{"compound": "CsCl-type NiGa", "method": "PBE+rVV10L", "calculated band gap [eV]": 0.0}
{"compound": "Co5B3O9F", "space_group": "Cm", "method": "PBE+U", "ΔEf [eV/atom]": -2.0}
{"compound": "MgB2", "space_group": "P6/mmm", "system": "on the lattice of HoB2", "method": "DFT-PBE", "calculated band gap [eV]": 0.0, "expt.": "unstrained MgB2 (phase not stated): band gap = 0 eV (a metal, no gap)"}
{"compound": "monoclinic CdSiN2", "space_group": "Cm", "method": "MACE-MPA-0 (machine-learned potential)", "cell volume per atom [Å^3/atom]": 13}
{"compound": "ScSbSeTe2", "system": "two-dimensional (2D) nanosheet", "method": "DFT-PBE", "conduction band minimum below the vacuum level [eV]": 4.2}
{"compound": "TaNbW2Se8", "space_group": "P-6m2", "system": "-1.5% uniaxial strain along [11-20]", "method": "PBE+D3(BJ)", "cell volume per atom [Å^3/atom]": 20}
{"compound": "monoclinic Hf2WTiO8", "space_group": "C2/m", "method": "PET-MAD-S 1.6 (machine-learned potential)", "cell volume per atom [Å^3/atom]": 12}
{"compound": "tetragonal Pt6ZnSn", "space_group": "P4/mmm", "system": "-2.4% axial strain in the [001] direction", "method": "DFT-PBE", "electronic DOS in a window of about ±0.2 eV centered on the Fermi energy [states/eV per atom]": 0.740, "E_strained − E_unstrained [meV per atom]": 4.282, "uniaxial tensile stress (negative in compression) [GPa]": -3.208}
{"compound": "monoclinic ZrTi3O8", "space_group": "Cm", "method": "DFT-PBEsol", "cell volume per atom [Å^3/atom]": 12}
{"compound": "monoclinic SnGe4SeTe4", "space_group": "Cm", "system": "under biaxial strain of +1% in the (010) plane", "method": "DFT-r2SCAN", "calculated smallest direct gap [eV]": 0.642}
{"compound": "tetragonal MnPdCo2", "space_group": "P4mm", "method": "PET-OMat-S (machine-learned potential)", "polycrystalline shear modulus in the Voigt-Reuss-Hill approximation [GPa]": 65.44, "VRH Young's modulus [GPa]": 173.0}
{"compound": "monoclinic Pt3CoSi4", "space_group": "P21/m", "method": "WC", "electronic DOS in a window of about ±0.4 eV centered on the Fermi energy [states/eV per atom]": 0.250}
{"compound": "Re2Se3S", "system": "two-dimensional (2D) nanosheet", "method": "DFT-PBE", "remark": "doubtful", "IP [eV]": 5.3}
{"compound": "trigonal InAlN2", "space_group": "P3m1", "system": "+1% axial strain in the [0001] direction", "method": "DFT-PBE", "calculated smallest direct gap [eV]": 0.486, "expt.": "Al0.5In0.5N (alloy, wurtzite, P63mc): optical gap = 2.56 eV (film, sputtered on sapphire, degenerate n-type 10^20-10^21 cm-3, Burstein-Moss shifted)"}
{"compound": "NiRu2Co", "space_group": "P-6m2", "system": "on the lattice of MoRu2Co", "method": "DFT-PBE", "remark": "doubtful: the run may have ended in a false, metastable or unconverged electronic or spin state", "magnetic moment [μB per atom]": 0.0}
{"compound": "rhombohedral RbGeI3", "space_group": "R3m", "method": "PET-OMat-S (machine-learned potential)", "cell volume per atom [Å^3/atom]": 46, "expt.": "RbGeI3 (Pm-3m): volume = 43.07 Å³/atom (diffraction)"}